Calculated properties

Ti7NiSi8 [Cm], pressurized to 8 GPa by DFT-PBE => cell parameter a 9.789 angstrom, b lattice parameter 7.139 angstrom, c lattice constant 6.403 angstrom, density 4.590 g/cm3, mean nearest-neighbour distance 2.431 angstrom, minimum distance from Si to its nearest neighbors 2.354 angstrom
Cd2SnGeO6 [R3] by DFT-PBEsol => E_form -1.45 eV atom⁻¹
TaNbC2 [C2/m], C2/m atomic arrangement by TPSS (remark: doubtful: it includes the strain energy of another functional's geometry) => E − E(Cm ordering) 0.676 meV atom⁻¹
CdHg3I8 [P-42m] by HSE06@PBE => calculated minimum vertical band gap 2.136 eV
Ba2SrSn3O9 [P4/mmm] by vdW-DF-cx => calculated E_gap 0.20 eV
Fe [Fm-3m] by DFT (r2SCAN) (remark: doubtful) => density of states within about 0.2 eV of the Fermi energy 1.559 states/eV per atom, avg. Fermi velocity vF 3.844 10⁵ m/s, VRH shear modulus G 191.7 GPa, modulus of elasticity (Hill average) 479.2 GPa, stiffness matrix element C11 463.5 GPa, stiffness matrix element C12 247.3 GPa; vs measured: Fe (bcc, Im-3m): shear modulus 81.6 GPa, Young's modulus 200 GPa (average)
SnSiO4 [P-421m] by DFT-PBEsol => hole eff. mass (directional harmonic avg.) 1.490 m_0, VRH shear modulus G 129.1 GPa, modulus of elasticity (Hill average) 326.1 GPa, stiffness matrix element C11 299.2 GPa, stiffness matrix element C12 168.7 GPa
PtPdSe2S2, two-dimensional (2D) nanosheet by DFT-PBE => calculated minimum vertical band gap 1.380 eV
MnNbP2 [P-3m1], at 4.5 GPa by WC => total magnetic moment per atom 0.47 μB/atom
WSSe [P3m1], +2.4% biaxial strain parallel to (0001), zero out-of-plane strain by SevenNet-0+D3(BJ) (machine-learned potential) => energy relative to the unstrained structure 16.84 meV atom⁻¹, avg. in-plane stress (+ = tension) 5.675 GPa
LaPrZn6Si4 [P6/mmm], (0001) biaxial strain, ε = +1.2% by DFT-PBEsol => volume per atom 17.5 A^3/atom
cubic BaTiO3 [Pm-3m] by PET-OMat-S (machine-learned potential) => volume per atom 13.1 A^3/atom; vs measured: volume 12.87 Å³/atom (diffraction)
rock salt SrTe by HSE03 => calculated minimum vertical band gap 3.033 eV; vs measured: smallest direct gap 3.6 eV (optical spectroscopy)
KCrSSe [R3m] by DFT-PBE => total magnetic moment per atom 0.75 μB/atom
cubic SrHfO3 [Pm-3m] by GW (G0W0 from PBE) => calculated E_gap 5.48 eV; vs measured: band gap 6.1 eV (cubic perovskite)
Cs4RbF5 [C2/m] by SevenNet-l3i5 (machine-learned potential) => volume per atom 27.7 A^3/atom
AlGaBi2 [P3m1] by DFT-PBEsol (remark: doubtful: it includes the strain energy of another functional's geometry) => E_form 0.10 eV atom⁻¹
CoAl [P213], +1.2% shear strain between [110] and [001] by EAM (force field) => energy relative to the unstrained structure 0.379 meV atom⁻¹, τ_shear 0.925 GPa
alpha-PbO2-type SnO2 [Pbcn] by optB88-vdW => calculated minimum vertical band gap 0.840 eV; vs measured: SnO2 (Pbcn): band gap 3.74 eV (film, optical transmission)
Mo2CuNiAl8 [P4/mmm] by PET-MAD-S 1.6 (machine-learned potential) => volume per atom 17.2 A^3/atom
LiMgAlF6 [P-31c] by DFT-PBE => volume per atom 10.2 A^3/atom
SnGeSe2 [Pm] by PET-OMat-S (machine-learned potential) => volume per atom 26.6 A^3/atom
WTe2, sheet by HSEsol (remark: doubtful) => electron work function 3.92 eV
rock salt AgCl [Fm-3m], P21/m before relaxation by DFT-PBEsol => volume per atom 20.2 A^3/atom; vs measured: volume 21.33 Å³/atom (diffraction)